Calculations on In1 Sb3 Te6 (P21/m) with a photodiode's simulation (drift-diffusion, with HSE06's gap and carriers and r2SCAN+rVV10's spectrum) yield a photodiode 3 dB bandwidth of 5.15 GHz, a bandwidth-efficiency product of 5.14 GHz, a photodiode saturation current density of 651.5 A/cm² and a QE at 980 nm of 100 %.
With r2SCAN, we obtain for Ag3 P1 Se4 (Pmn21) an ε_∞ (r2SCAN) of 8.44.
With r2SCAN with the gap of HSE06, with independent particles, we obtain for scheelite SrWO4 a largest principal refractive index in the long-wavelength limit of 1.92 and a Wemple–DiDomenico oscillator energy of 10.0 eV.
Calculations on chalcopyrite CuGaTe2 (temperature: 300) with Boltzmann equation in PBEsol yield an isotropic average of κ_ph at T = 300 K from the Peierls-Boltzmann equation at the PBEsol level of 12.90 W/m·K, a phonon thermal conductivity κ_ph in the direction where it is lowest, from the Boltzmann equation with the PBEsol functional at 300 K of 12.89 W/m·K, a max/min anisotropy ratio of κ_lat at 300 K from Boltzmann transport calculations using the PBEsol functional of 1.00, a phonon ⟨Γ/ω⟩ at 300 K (PBEsol, BTE) of 1.02 % and an interband tunnelling share of κ_lat at 300 K (Boltzmann equation, PBEsol functional) of 1.41 %. In experiments on CuGaTe2 (I-42d), the thermal conductivity is 5.5 W/(m K) (polycrystal, 97% dense, 300 K, absolute steady-state method).
With r2SCAN+rVV10, we obtain for Bi3 Sc4 Se1 (P-6m2) an enthalpy of formation of -1.07 eV atom⁻¹.
Calculations on Zn1 Zr2 (I4/mmm) with PBEsol yield a ρ_calc of 6.97 g/cc, a ΔE vs. competing phases of 27 meV per atom and an electronic DOS g(E_F) of 1.17 per eV per atom.
Calculations on Al5 Ba1 Cu1 Pd1 (Imm2) with r2SCAN yield a magnetic moment of 0.00 μB per atom.
Calculations on F5 K1 Rb1 Sb1 (Cmcm) with HSE06 yield a calculated smallest direct band-gap energy E_g,dir of 5.90 eV, a calculated E_g^SOC of 5.88 eV, a ρ_calc of 3.61 g/cc and a ΔE vs. competing phases of -1 meV per atom.